Calculated properties

When Al3NAs2 (P3m1) is calculated with SG4 (remark: without LO-TO splitting), the highest phonon wavenumber at q = 0 (without LO–TO splitting) is 691 1/cm. We ran DFT (r2SCAN) on tetragonal CdSSeZn (P-4m2) and found that its calculated Eg is 1.53 eV. When Cd0.5Zn0.5S0.5Se0.5 (wurtzite, P63mc) is measured, the band gap is 2.43 eV (film, 300 K, optical transmission). When rhombohedral Ga2O3 (R3m) is calculated with PBEsol on HSE06 bands + SOC, the isotropically averaged electron mobility μe at 300 K is 213.3 cm2/V·s, the μn (⊥ c, T = 300 K) is 223.9 cm2/V·s and the c-axis electron mobility at 300 K is 192.2 cm2/V·s. In the lab, Ga2O3 (β, C2/m) shows an electron mobility of 184 cm²/(V s) and an electron mobility of 80 cm²/(V s) (single crystal, 1e+18 carriers per cm³, 298 K, Hall mobility, undoped, Verneuil-grown). When orthorhombic LaSn (Cmcm) is calculated with hybrid DFT (HSE06), the average DOS within approximately ±0.2 eV of the Fermi level is 0.577 states/eV per atom and the avg. Fermi velocity vF is 4.284 10⁵ m/s. When monoclinic Al2Ti (P21/m) is calculated with DFT (r2SCAN), the crystallographic density Dx is 3.530 g/cc, the ⟨dNN⟩ is 2.733 Å, the length of lattice vector a is 3.953 Å, the lattice parameter b is 3.773 Å, the unit-cell edge length c is 6.721 Å and the conventional-cell β is 107.1 degrees. Measurements on Al2Ti (I41/amd) find a density of 3.512 g/cm³ (X-ray density). When orthorhombic MgO4Se (Cmcm) is calculated with DFT (r2SCAN), the calculated min. direct gap is 4.164 eV. When rhombohedral LiNbO6Sc2 (R3) is calculated with DFT-PBEsol, the static k value is 21.0. When monoclinic F4O2Rb2W (C2/m) is calculated with r2SCAN+D3(BJ), the E_f is -2.78 eV atom⁻¹. We ran HISS on rhombohedral Pb4S4SeSn (R-3m) and found that its calculated min. direct gap is 0.691 eV. When tetragonal AuCa4Cu (I422) (biaxially strained by -2% in the (001) plane) is calculated with DFT (LDA), the average DOS within approximately ±0.2 eV of the Fermi level is 0.740 states/eV per atom. When orthorhombic AuLaOS (Cmme) is calculated with GW (G₀W₀@HSE06), the calculated min. direct gap is 1.689 eV. We ran vdW-DF-cx on tetragonal As4Cd2SiSn (I-42m) (ε_[100] = +3.6%, uniaxial) and found that its average DOS within approximately ±0.2 eV of the Fermi level is 0.117 states/eV per atom.